{"compound": "scandium vanadium carbide (ScVC2)", "space_group": "R-3m", "system": "(11-20) face, 9.2 Å film", "method": "DFT (PBE)", "near-Fermi-level density of states (DOS, window half-width ≈ 0.2 eV) [states/eV per atom]": 0.276}
{"compound": "WZ InP (10-10) surface", "system": "3.6 Å film", "method": "PBE+D3(BJ)", "valence band maximum below the vacuum level [eV]": 5.26, "experimental value": "InP (F-43m): ionisation energy 5.7 eV (photoemission threshold)"}
{"compound": "GeSb2SeTe3", "space_group": "R3m", "system": "phosphorus on the selenium site (P_Se), under -1.5% of biaxial strain in the (0001) plane (on the ordered crystal's own axes), 1 in 4", "method": "rVV10", "ΔE_sub [eV]": 0.73}
{"compound": "CsSnIBr2 perovskite", "space_group": "P4/mmm", "method": "DFT (r2SCAN)", "enthalpy of formation [eV atom⁻¹]": -1.36}
{"compound": "ordered AlAs0.8Sb0.2", "space_group": "R3m", "method": "DFT (PBEsol)", "S-wave velocity of the polycrystalline material [km s⁻¹]": 3.090, "θ_D^el [K]": 354.2}
{"compound": "LiYS2", "space_group": "R-3m", "system": "(11-20) surface, 7.7 Å film", "method": "HSE06@PBE", "computed E_g [eV]": 3.32}
{"compound": "GaAl2As3", "space_group": "P3m1", "system": "(11-20) surface, 4.0 Å film", "method": "DFT (LDA)", "valence band maximum below the vacuum level [eV]": 5.72}
{"compound": "InGaAlAs3", "space_group": "P1", "system": "neutral Al vacancy (site 2 of 2), 24-atom cell, from the pure elements", "method": "PET-OMat-S+D3(BJ) (machine-learned potential)", "E_form [eV]": 3.25}
{"compound": "intermetallic TiTaRuCo", "space_group": "P4mm", "method": "DFT (LDA)", "net spin moment [Bohr magnetons per atom]": 0.00}
{"compound": "SiO2", "space_group": "R32", "method": "Vashishta (force field)", "cell volume per atom [A^3/atom]": 15.6, "experimental value": "SiO2 (P3221): volume 12.55 Å³/atom (diffraction)"}
{"compound": "Si4Ge3C", "space_group": "P-43m", "system": "neutral carbon self-interstitial (C_i), 32-atom cell", "method": "PW91", "near-Fermi-level density of states (DOS, window half-width ≈ 0.4 eV) [states/eV per atom]": 0.208}
{"compound": "Ca3SSe2", "space_group": "P-6m2", "method": "r2SCAN+rVV10", "hole effective mass m_h* harmonically averaged over directions [mₑ]": 0.622}
{"compound": "titanium molybdenum rhenium sulfide (TiMo2ReS8)", "space_group": "Pmm2", "system": "neutral antisite sulfur on the molybdenum sublattice (S_Mo) (site 2 of 2), 24-atom cell, from the pure elements", "method": "MACE-MPA-0 (machine-learned potential)", "remark": "doubtful: it includes the strain energy of another functional's geometry", "E_form [eV]": 4.78}
{"compound": "Mo4Cr4CN7", "space_group": "P3m1", "method": "DFT (r2SCAN)", "remark": "doubtful", "enthalpy of formation [eV atom⁻¹]": -0.41}
{"compound": "lead selenide (PbSe)", "space_group": "Cmcm", "system": "two-dimensional crystal, 4 layers", "method": "HSE06@PBE", "valence band maximum below the vacuum level [eV]": 4.75}
{"compound": "titanium palladium germanide (TiPdGe)", "space_group": "P-62m", "method": "DFT (PBEsol)", "enthalpy of formation [eV atom⁻¹]": -0.75}